Computed values

Calculations on Rb17Gd5O16 (space group P-1) with DFT-r2SCAN yield a ρ_calc of 4.42 g cm⁻³, an energy above the lowest-energy combination of other phases of 9 meV/atom and a cohesive energy of 4.06 eV atom⁻¹.
Calculations on Bi2O(SO4)Cl2 (space group C2/c, No. 15) with DFT-r2SCAN yield an E_f of -1.34 eV atom⁻¹.
With r2SCAN+rVV10, we obtain for cesium tetrathioantimonate (space group Pnma, No. 62) a ρ_calc of 3.77 g cm⁻³, an energy above the lowest-energy combination of other phases of -70 meV/atom and a cohesive energy of 3.31 eV atom⁻¹.
Calculations on LuScS3 (space group Fddd, No. 70) (NSP calculation) with DFT-r2SCAN yield a ρ_calc of 4.65 g cm⁻³ and a cohesive energy of 5.69 eV atom⁻¹.
Calculations on ThFeNi2Pt2 (space group Cmmm, No. 65) with DFT-PBE yield an E_f of -0.64 eV atom⁻¹.
Calculations on ScF3 (space group Pm-3m) with PBE0 yield an E_f of -4.20 eV atom⁻¹. In the lab, it shows a formation enthalpy of -389.4 kcal/mol (298 K).
With DFT-HSE06, we obtain for CsCuHgS2 (space group Cmme) a calculated E_gap of 2.52 eV.
With DFT-PBE, we obtain for CoNbCl6 (space group Fdd2, No. 43) a ρ_calc of 2.73 g cm⁻³ and a cohesive energy of 3.64 eV atom⁻¹.
With r2SCANh, we obtain for CaSnN2 (space group R-3m) a calculated direct gap Eg^dir of 2.92 eV, a calculated energy gap including spin-orbit interaction of 2.89 eV, a ρ_calc of 5.99 g cm⁻³ and an energy above the lowest-energy combination of other phases of -82 meV/atom. In the lab, it shows a band gap of 2.3 eV (UV-vis diffuse reflectance).
Calculations on La2SiN3H (space group Immm, No. 71) with DFT-r2SCAN yield a bulk modulus B of 167 GPa.
With r2SCAN+U, with Yb³⁺ and U = 5 eV, we obtain for YbAl2O4Cl (space group P4/mmm, No. 123) (U: 5, valence: 3) an Eg (r2SCAN+U, 4f electrons included) of 1.68 eV.
Calculations on KCr2F5 (space group P4/mmm, No. 123) with DFT-PBE yield a magnetization M of 0.00 μB per atom.